DFT results

| formula | space group | system | method | computed direct band gap [eV] | experimental value |
|---|---|---|---|---|---|
| cubic perovskite KMgH$_{3}$ | - | +1.5% biaxial (001) strain at constant perpendicular cell length | HSEsol | 5.655 | - |
| scheelite SrWO$_{4}$ | I4$_{1}$/a | - | PBE0@PBE | 6.961 | - |
| Y$_{2}$TaNbO$_{8}$ | Immm | - | HSE06@PBE | 4.410 | - |
| Zn$_{2}$InGaO$_{5}$ | P6$_{3}$/mmc | +1.5% equibiaxial strain in (0001) | PBE | 1.179 | unstrained Zn2InGaO5 (P63/mmc): band gap 3.23 eV (powder, optical gap) |
| rutile MgF2 | P42/mnm | -0.8% biaxial strain in the (001) plane | GW (G0W0 from PBE) | 11.21 | unstrained MgF2 (P42/mnm): optical gap 11.8 eV (single crystal, approximate one-photon absorption edge) |
| GeO$_{2}$ | C2/c | +0.8% equibiaxial strain in (001) | PBE0@PBE | 5.992 | unstrained GeO2 (rutile, P42/mnm): band gap 4.6 eV (single crystal, spectroscopic ellipsometry) |
| Sc$_{2}$S$_{2}$Se | I$\bar{4}$m2 | at a pressure of 1.5 GPa | PBE0 | 2.009 | - |
| W$_{2}$S$_{3}$Se | P$\bar{3}$m1 | +2.4% biaxial (0001) strain at constant perpendicular cell length | vdW-DF-C09 | 1.429 | - |
| InGa$_{3}$Al$_{2}$Sb$_{6}$ | Cm | - | HSE06@PBE | 0.672 | - |
| otavite (CdCO$_{3}$) | - | - | GW (G0W0 from PBE) | 5.524 | - |
| cubic SrF$_{2}$ | Fm$\bar{3}$m | - | HSE06@PBE | 9.174 | - |
| SnSi$_{5}$C$_{6}$ | P3m1 | - | r²SCAN+rVV10 | 2.780 | - |
| LaAs$_{3}$O$_{9}$ | C222$_{1}$ | cell parameters taken from LaP$_{3}$O$_{9}$ | PBE0@PBE | 5.847 | - |
| HfGe$_{2}$SiO$_{8}$ | C2/m | cell parameters taken from HfTi$_{2}$SiO$_{8}$ | HSE06 | 3.774 | - |
| HfSnS$_{2}$Se$_{2}$ | - | isolated sheet, biaxial strain ε$_{∥}$ = +3% | HSE06 | 0.798 | - |
| PbTiO$_{3}$ | R3m | - | GW (G0W0 from PBE) | 4.039 | - |
| CuBiBr$_{2}$I$_{2}$ | P2/m | - | HSE06 | 0.755 | - |
| Na$_{2}$LiS$_{3}$ | Amm2 | -1% equibiaxial strain in (001) | HSE06 | 2.780 | - |
| Zn$_{2}$SnGeO$_{6}$ | C2/m | +2% [001] uniaxial strain | LAK | 2.342 | - |
| Al3PAs2 | Imm2 | - | revPBE | 1.746 | - |
| Sc$_{2}$GaAl$_{3}$N$_{6}$ | Cm | +2% equibiaxial strain in (100) | PBEsol | 1.403 | - |
| NaLiTa2O6 | R3 | +0.75% uniaxial strain along [0001] | PBE | 3.371 | - |
| GeSi$_{3}$O$_{8}$ | C2 | at a pressure of 16 GPa | GW (G0W0 from PBE) | 7.689 | - |
| Li$_{5}$BiO | F$\bar{4}$3m | at a pressure of 4 GPa | PBE+D3(BJ) | 0.516 | - |